DFT results

At the optB88-vdW level, Ti3S4Te2 (space group C2/m, #12) shows an average volume per atom of 23.7 Å³ per atom.

According to r2SCAN+D3(BJ), ε-tellurium(IV) iodide (+1.5% uniaxial strain along [001]) has an average volume per atom of 43.1 Å³ per atom.

According to BEEF-vdW, Mo2In2C (space group P63/mmc, #194) (-1% biaxial strain in the (0001) plane) has an average volume per atom of 16.8 Å³ per atom.

At the PBEsol level, La5P4S (space group Immm, #71) shows an average volume per atom of 26.3 Å³ per atom.

According to PET-MAD-S 1.6 (machine-learned potential), ZnTe (space group P6422) has an average volume per atom of 26.0 Å³ per atom. Measurements on ZnTe (F-43m) find a volume of 28.22 Å³/atom (diffraction).

According to GAM, Sc3Co4Si4 (space group Immm, #71) has an average volume per atom of 13.4 Å³ per atom.

At the r²SCAN level, Y2ScGaN4 (space group I-4m2, #119) shows an average volume per atom of 12.8 Å³ per atom.

According to r²SCAN, V2Cu (space group P-3m1) has an average volume per atom of 12.8 Å³ per atom.

At the PET-OMat-S (machine-learned potential) level, Cr3PtAu4 (space group P2/m, #10) (+2.4% uniaxial strain along [100]) (remark: doubtful: it relaxed to a cell whose proportions differ from the given one's by over 8%) shows an average volume per atom of 16.9 Å³ per atom.

According to r2SCAN+rVV10, CsCoO2 (space group Fd-3m, #227) has an average volume per atom of 18.7 Å³ per atom.

According to SCAN0, Al2GeSe (space group I-42d, #122) (at 4 GPa) has an average volume per atom of 22.1 Å³ per atom.

At the rVV10 level, CO2 (space group P42/mnm) (at 1 GPa) shows an average volume per atom of 12.9 Å³ per atom. In the lab, CO2 (Pa-3) at ambient pressure shows a volume of 14.82 Å³/atom (150 K, diffraction).

According to PBEsol, Ti4RuAu (space group P4/mmm) has an average volume per atom of 15.6 Å³ per atom.

At the PBEsol level, CaH2 (calcium dihydride) (space group Fm-3m, #225) (+1% biaxial strain in the (001) plane) shows an average volume per atom of 13.1 Å³ per atom. Experiment gives unstrained CaH2 (Pnma) a volume of 11.98 Å³/atom (diffraction).

According to SevenNet-0 (machine-learned potential), corundum-type vanadium trioxide (space group R-3c, #167) (+2% uniaxial strain along [11-20]) has an average volume per atom of 10.8 Å³ per atom. When unstrained V2O3 (R-3c) is measured, the volume is 9.91 Å³/atom (diffraction).

At the PET-OMAD-S (machine-learned potential) level, Rb4KNaSb2 (space group P-6m2, #187) shows an average volume per atom of 42.6 Å³ per atom.